ZrTiGe in I4/mmm by MS-PBEl => volume 18.1 Å3/atom
LiO in C2/m by DFT-LDA => volume 8.3 Å3/atom; vs measured: LiO (P63/mmc): volume = 8.37 Å³/atom (diffraction)
CsRbK$_2$CuAs$_2$ in No. 160 by SCAN+rVV10 => net magnetic moment μ 0.14 μB per atom
MgAs$_2$O$_6$ in No. 162 by GGA-PBEsol (remark: doubtful) => hole conductivity effective mass (directional harmonic mean) 3.374 m0